compound  symmetry  functional  result  experiment
Mg2Pd2In  P4/mbm  DFT (r2SCAN)  reflectivity for light of wavelength 450 nm 63 %; reflectivity for light of wavelength 550 nm 70 %; reflectivity for light of wavelength 633 nm 76 %; reflectivity for light of wavelength 650 nm 77 %  -
PbPt(PO₄)₂  C2/m  DFT (r2SCAN)  shortest P–O distance 1.51 Å; shortest Pt–O distance 1.98 Å; shortest Pb–O distance 2.61 Å  -
Sc5ZrZn6  Cmmm  DFT (r2SCAN)  net spin moment 0.11 μB/atom  -
C₁₈H₁₂Br₂  P2₁/c  r2SCAN+rVV10  hole eff. mass (7° from a) 2.4 m0; m*_h,b 7.0 m0; hole eff. mass (7° from ab-plane normal) 11 m0  -
HfRuGa  P6̄2m  DFT (r2SCAN)  total DOS at the Fermi energy calculated with SOC 0.27 per eV per atom  -
Sr₂GaAsTe₅  Cmc2₁  hybrid DFT (HSE06)  theoretical electronic band gap 1.21 eV  -
Ti₄Ni₃Zn  R3̄m  DFT (r2SCAN)  principal component of the electric field gradient at the zinc site -1.43 ×10²¹ V/m²; η of the EFG at Zn 0.04; Zn NQCC (absolute value) 4.23 MHz; highest pure quadrupole resonance frequency of zinc 1.27 MHz  -
La₄VOSe₆  P6₃mc  DFT (r2SCAN)  bulk modulus 70 GPa  -
K₄Ca(CN₂)₃  Im3̄m  DFT (r2SCAN)  formation energy from the elements -0.69 eV atom⁻¹  -
EuTiO₃  Pm3̄m  DFT (r2SCAN)  cell volume per atom 11.9 A^3/atom  volume 11.91 Å³/atom (diffraction)
Ti2Ni4Ga3  C2/m  DFT (r2SCAN)  plasma frequency 2.57 eV; v_F,rms 2.38 ×10⁵ m/s; ρ·λ 19.7 ×10⁻¹⁶ Ω m²; min. plasma freq. 2.49 eV; maximum Drude plasma frequency 2.64 eV; ρ × λ (best axis) 18.1 ×10⁻¹⁶ Ω m²  -
BaCuCrTe3  P21/m  r2SCAN+rVV10  formation energy from the elements -0.89 eV atom⁻¹  -
Bi₂Mo₃O₁₂  P2₁/c  DFT (r2SCAN)  electron density-of-states effective mass 3.7 m0; effective conduction band density of states (300 K) 1.8e+20 per cm³; E_CB2 − E_CB1 0.00 eV; hole eff. mass 2.0 m0; hole density-of-states effective mass 3.1 m0; effective density of states at the valence band edge at 300 K 1.4e+20 per cm³  -
NbNiRuRh  Pmmm  DFT (r2SCAN)  d(log moment)/d(log volume) 18.2; bulk modulus B 259 GPa  -
CrIr₈  I4/mmm  DFT (r2SCAN)  bulk modulus 344 GPa  -
CsCaInSe₃  Cmcm  r2SCAN+rVV10  Ca NQCC (absolute value) 1.49 MHz; highest pure quadrupole resonance frequency of calcium 0.318 MHz; principal component of the electric field gradient at the indium site -13.0 ×10²¹ V/m²; η of the EFG at In 0.27; In NQCC (absolute value) 243 MHz; highest pure quadrupole resonance frequency of indium 40.2 MHz  -
MgAg₂Au₂Ga  Pmc2₁  DFT (r2SCAN)  4p-projected electron count per Ga site in the occupied bands 2.8; occupied Ga 4p band centre relative to E_F -3.86 eV  -
Ni3Rh2B2  C2/m  DFT (r2SCAN)  theoretical electronic band gap 0.00 eV  -
AgCSO₃F₃  R3̄  r2SCAN+rVV10 shifted to the HSE06 gap  RI at 589 nm (polarization ⊥ c) 1.61; c-axis refractive index at 589 nm 1.57  -
Co₂Sc₃B₂N₃  I4/mmm  DFT (r2SCAN)  plasma frequency 2.92 eV; v_F,rms 3.91 ×10⁵ m/s; ρ·λ 23.8 ×10⁻¹⁶ Ω m²; min. plasma freq. 2.16 eV; maximum Drude plasma frequency 3.24 eV; ρ × λ (best axis) 19.3 ×10⁻¹⁶ Ω m²  -
Ba7Sb3O2  I4/mmm  r2SCAN+rVV10  interband part of Im ε(ω) at a photon energy of 0.5 eV 12; interband part of Im ε(ω) at a photon energy of 0.75 eV 5.2; interband part of Im ε(ω) at a photon energy of 1 eV 1.9; interband part of Im ε(ω) at a photon energy of 1.25 eV 0.85; interband part of Im ε(ω) at a photon energy of 1.5 eV 0.72; interband part of Im ε(ω) at a photon energy of 2 eV 3.7  -
C₁₀H₈Br₂N₂Zn  P1̄  r2SCAN+rVV10 shifted to the HSE06 gap  energy at which direct absorption first reaches 1 per micrometre 3.70 eV; theoretical offset of the absorption onset above the band gap 0.08 eV; energy at which direct absorption first reaches 10 per micrometre 3.84 eV; direct contribution to the absorption coefficient at 589 nm 0.00 per μm; ideal PCE at 0.5 μm absorber thickness (direct transitions only) 0.6 %  -
TiAgAl  Imma  DFT (r2SCAN)  shortest Ag–Al distance 2.60 Å; shortest Ti–Al distance 2.99 Å  -
La₂YPd₉  P4/mmm  DFT (r2SCAN)  interband part of Im ε(ω) at a photon energy of 0.5 eV 7.2; interband part of Im ε(ω) at a photon energy of 0.75 eV 1.6; interband part of Im ε(ω) at a photon energy of 1 eV 0.75; interband part of Im ε(ω) at a photon energy of 1.25 eV 0.55; interband part of Im ε(ω) at a photon energy of 1.5 eV 1.8; interband part of Im ε(ω) at a photon energy of 2 eV 20  -
NbVSn₄  I4/mcm  DFT (r2SCAN)  Curie point T_c 651 K; mean-field ordering temperature 818 K; Curie-Weiss temperature θ_CW 818 K; spin-wave bandwidth 393 meV  -
ZrAlB₄  P6/mmm  DFT (r2SCAN)  Zr 4d PDOS at E_F (states/eV/Zr atom) 0.56; Al 3p PDOS at E_F (states/eV/Al atom) 0.033; B 2p PDOS at E_F (states/eV/B atom) 0.089  -
RaPuO4  Pbcm  r2SCAN+U  cell volume per atom 16.6 A^3/atom  -
KNaTeF6  P312  DFT (r2SCAN)  formation energy from the elements -2.56 eV atom⁻¹  -
C₈H₁₈O₁₂U  P1̄  r2SCAN+SOC  valence-band spin-splitting energy 0.00 meV; valence-band spin-splitting strength α_v 0.00 eV Å; spin splitting of the conduction band 0.00 meV; coefficient α of the linear-in-k spin splitting in the conduction band 0.00 eV Å  -
LiGdP₄O₁₂  C2/c  DFT (r2SCAN)  B/G ratio 1.62; longitudinal sound velocity 5.54 km s⁻¹; transverse sound velocity 3.22 km s⁻¹; average speed of sound 3.57 km s⁻¹; θ_D 459 K; minimal lattice thermal conductivity (k_min) 1.2 W m-1 K-1  -
Y₂RuZn₃  R3̄m  DFT (r2SCAN)  unscreened Drude plasma energy 4.58 eV; lowest of the three principal unscreened plasma energies 3.91 eV; energy of the lowest-lying plasmon 14.35 eV; plasmonic quality factor −ε_1/ε_2 at 633 nm 0.09; solar absorptance α_s (opaque) 39 %; luminous transmittance of a 10 nm thick film 24 %  -
Ti₂Cu₂GeSiAs₂  P4̄m2  DFT (r2SCAN)  As NQCC (absolute value) 80.0 MHz; highest pure quadrupole resonance frequency of arsenic 40.0 MHz  -